Simulation summary

compound  space group  method  formation enthalpy [eV/atom]  experimental value
grossite monocalcium dialuminate  -  PBE0  -3.19  formation enthalpy -4023 kJ/mol (monoclinic)
B1 sodium bromide  -  r²SCAN+rVV10  -1.80  formation enthalpy -361 kJ/mol, or -1.87 eV/atom (cubic, 298 K)
ThSi2  P6/mmm  r2SCAN meta-GGA  -0.62  formation enthalpy -174.1 kJ/mol (hexagonal, 298 K)
LiI  Fm-3m  r²SCAN, corrected for spin-orbit coupling  -1.35  formation enthalpy -270.3 kJ/mol, or -1.401 eV/atom (cubic, 298 K)
ScNi  Pm$\bar{3}$m  r2SCAN meta-GGA  -0.47  formation enthalpy -89.4 kJ/mol (powder, direct synthesis calorimetry)
defect chalcopyrite mercury indium selenide  -  r2SCAN meta-GGA  -0.59  -
distorted rutile molybdenum(IV) oxide  -  vdW-DF3-opt2  -2.14  formation enthalpy -142.8 kcal/mol
cubic strontium titanium oxide  -  DFT (PBE)  -3.14  formation enthalpy -1680.7 kJ/mol, or -3.4839 eV/atom (298 K)
VCo$_{3}$  P6$_{3}$/mmc  DFT (PBE)  -0.18  -
tetragonal barium molybdate(VI)  -  DFT (PBE)  -2.58  formation enthalpy -370 kcal/mol (298 K)
cristobalite-type boron orthophosphate  I$\bar{4}$  DFT-LDA  -2.65  -
K2CrO4  Pnma  r²SCAN+rVV10  -2.18  formation enthalpy -1390.3 kJ/mol (orthorhombic, 298 K)
Hg$_{7}$InS$_{6}$Cl$_{5}$  P$\bar{1}$  vdW-DF2  -0.43  -
Nb2SnC MAX phase  P63/mmc  RPBE  -0.41  -
Ba$_{2}$V$_{4}$Te$_{3}$O$_{18}$  C2/c  r²SCAN+rVV10  -2.30  -
Rh2FeSn  I4/mmm  DFT (PBE)  -0.28  -